Computed values

formula & space group & method & remark & calculated band gap E$_g$ [eV] & measured \\
\hline
orthorhombic ScPtIn$_2$ & #63 & DFT (r2SCAN) & - & 0.00 & - \\
monoclinic Na$_3$GeSe$_3$ & #14 & hybrid DFT (HSE06) & - & 2.91 & - \\
YPd2F8 & C2/m & hybrid DFT (HSE06) & - & 0.00 & - \\
tetragonal Cu$_6$TiMoSe$_8$ & #111 & DFT (r2SCAN) & - & 0.00 & - \\
cubic K$_3$Mn$_4$F$_{12}$ & #229 & hybrid DFT (HSE06) & - & 0.00 & - \\
hexagonal LiTmSn & #186 & hybrid DFT (HSE06) & 4f levels left out & 0.00 & - \\
orthorhombic ZnCoRhO$_4$ & #74 & hybrid DFT (HSE06) & - & 2.53 & - \\
tetragonal NiRhAs & #129 & hybrid DFT (HSE06) & - & 0.00 & - \\
orthorhombic C$_{10}$H$_8$CdN$_6$S$_2$ & #64 & hybrid DFT (HSE06) & - & 3.15 & - \\
triclinic C$_{11}$H$_{12}$N$_4$ & #2 & hybrid DFT (HSE06) & - & 2.97 & - \\
monoclinic K$_4$Ti$_2$(O$_2$)$_2$F$_8$·H$_2$O & #15 & DFT (r2SCAN) & - & 3.18 & - \\
PdRh2Se4 & Fd-3m & hybrid DFT (HSE06) & - & 0.00 & - \\
Ce7Ni3 & P63mc & DFT (r2SCAN) & - & 0.00 & band gap 0 eV (Th7Fe3 type, a metal, no gap) \\
tetragonal CuInTeO$_6$ & #102 & DFT (r2SCAN) & - & 0.71 & - \\
monoclinic Cu$_5$AsSe$_6$ & #12 & hybrid DFT (HSE06) & - & 0.00 & - \\
rhombohedral Mn$_2$Pd$_4$GaSb & #166 & DFT (r2SCAN) & - & 0.00 & - \\
monoclinic Ba$_2$SnSbAs & #11 & hybrid DFT (HSE06) & - & 0.30 & - \\
orthorhombic TlFeI$_3$ & #62 & hybrid DFT (HSE06) & - & 2.80 & - \\
orthorhombic Rb$_2$LiVO$_4$ & #36 & GW (G0W0 from r2SCAN) & - & 6.95 & optical gap 3.8 eV (at an unstated temperature, by diffuse reflectance, on a polycrystalline sample) \\
tetragonal Ba$_3$VO$_5$ & #140 & hybrid DFT (HSE06) & - & 2.54 & - \\
trigonal CsKCeBr$_6$ & #163 & hybrid DFT (HSE06) & - & 2.67 & - \\
Ga2Al2GeO8 & C2/m & hybrid DFT (HSE06) & - & 5.12 & - \\
PrBiCu2O2S2 & P4mm & DFT (r2SCAN) & 4f levels left out & 0.89 & - \\
tetragonal CaGeP$_2$ & #122 & hybrid DFT (HSE06) & - & 1.51 & - \\
Ba2CuTaS5 & Cmc21 & hybrid DFT (HSE06) & - & 0.26 & - \\
orthorhombic Cu$_3$MgO$_4$ & #25 & hybrid DFT (HSE06) & - & 2.50 & - \\
monoclinic BiScS$_2$ & #15 & hybrid DFT (HSE06) & - & 0.00 & - \\
rhombohedral Sc$_2$Ag$_2$Zn$_{15}$ & #166 & DFT (r2SCAN) & - & 0.00 & - \\
Ca3Au3Ga8 & C2/m & DFT (r2SCAN) & - & 0.00 & - \\
Rb2SnCl4F2 & C2/m & hybrid DFT (HSE06) & - & 4.79 & - \\
orthorhombic ScSeI & #59 & hybrid DFT (HSE06) & - & 2.27 & - \\
K$_{2}$RbAsO$_{4}$ & No. 121 & hybrid DFT (HSE06) & - & 5.16 & - \\